Simulation summary

compound, space group, case, method, remark, formation energy [eV per atom], experiment
SrAu2Al2, "P4/nmm, #129", -, MS1, -, -0.77, -
Sc2Sn2O7, "C2/m, #12", -, SevenNet-0 (machine-learned potential), -, -2.43, -
AuAgC4P4, "P2/c, #13", -, optPBE-vdW, doubtful: it includes the strain energy of another functional's geometry, 1.16, -
LaLuGeN2O2, "P3m1, #156", -, MS-PBEl, -, -1.67, -
VNi5Cu2, "I4/mmm, #139", -, rMS-RPBEl, doubtful: it includes the strain energy of another functional's geometry, -0.11, -
Ca3NbAu4, "P4/mmm, #123", -, DFT (PBEsol), -, -0.48, -
Mg4STe3, "R3m, #160", -, DFT-LDA, -, -0.96, -
CuAgZnBr4, P1, P1 order with 50% unlike pairs, OFR2, doubtful: it includes the strain energy of another functional's geometry, -0.69, -
Cs3MoO8, "I-42m, #121", -, BLYP, doubtful: it includes the strain energy of another functional's geometry, -1.18, -
TlSiTe3, C2/m, -, rev-vdW-DF2, -, -0.03, -
Sr2TeCl2, "P-3m1, #164", -, r2SCAN+D3(BJ), -, -2.56, -
V2Nb2C3, "C2/m, #12", -, GAM, doubtful: it includes the strain energy of another functional's geometry, -0.08, -
β-strontium disilicide, -, -, DFT-LDA, doubtful: it includes the strain energy of another functional's geometry, -0.44, "formation enthalpy -120.9 kJ/mol (298 K, Knudsen effusion mass spectrometry and weight loss)"
Cu2B2SSe3, "Pc, #7", -, HSE06 hybrid DFT, -, -0.29, -
K3AuS2, "R32, #155", -, DFT (PBEsol), -, -0.76, -
RbYIn2I6, "R3, #146", -, SevenNet-l3i5 (machine-learned potential), doubtful: it relaxed to a cell whose proportions differ from the given one's by over 8%, -1.17, -
MgCd4Zn3S8, P3m1, -, MS-B86bl, doubtful: it includes the strain energy of another functional's geometry, -0.70, -
B4NAsSb2, "Amm2, #38", -, vdW-DF2, -, 0.63, -
CO2, Fm-3m, -, r2SCAN meta-GGA, -, 2.42, -
SnBiS, C2/m, -, MS0, doubtful: it includes the strain energy of another functional's geometry, -0.11, -
strontium hafnium selenide (SrHfSe3), "Cmcm, #63", -, DFT (PBEsol), -, -1.56, -
K4Na5Fe3F18, "P-3m1, #164", -, PBE+U, -, -2.90, -
Li5HF4, "R-3m, #166", -, HSE06 hybrid DFT, -, -2.55, -
C6H6N2OS2, "P21, #4", -, r2SCAN+D3(BJ), -, -0.11, -
half-Heusler ErNiSb, F-43m, -, DFT (PBEsol), -, -0.85, -
ZrNi2As2, "I4/mmm, #139", -, DFT (PBEsol), -, -0.60, -
NaAc2FeS6, "Fm-3m, #225", -, BEEF-vdW, -, -1.22, -
NiCoSi, "P4/nmm, #129", -, DFT (PBEsol), -, -0.43, -
CdWSe4, "P2/c, #13", -, DFT (PBEsol), -, -0.19, -
DyRu2Si2, I4/mmm, -, MS-PBEl, -, -0.83, -
Zr2BAs, Cmcm, -, AM05, doubtful: it includes the strain energy of another functional's geometry, -0.83, -
HfZrAg, "P4/nmm, #129", -, PET-MAD-S 1.6 (machine-learned potential), -, -0.10, -